Computed values

As measured, unstrained TiO2 (P42/mnm) has a volume of 10.41 Å³/atom (diffraction).
Task: estimate the GFN1-xTB (tight binding) result for TiO2(B) in C2/m (-0.75% biaxial strain in the (100) plane).
Answer: volume per atom 10 A^3/atom

Q: What does DFT-PBE give for Hf2GeSiS2 in P-4m2?
A: The volume per atom is 17 A^3/atom.

Task: estimate the PBE+D3(BJ) result for NbWMo2S8 in P3m1 ((0001) biaxial strain, ε = +0.75%).
Answer: volume per atom 18 A^3/atom

Task: estimate the DFT-PBEsol result for Ga2AlSb3 in Imm2.
Answer: volume per atom 29 A^3/atom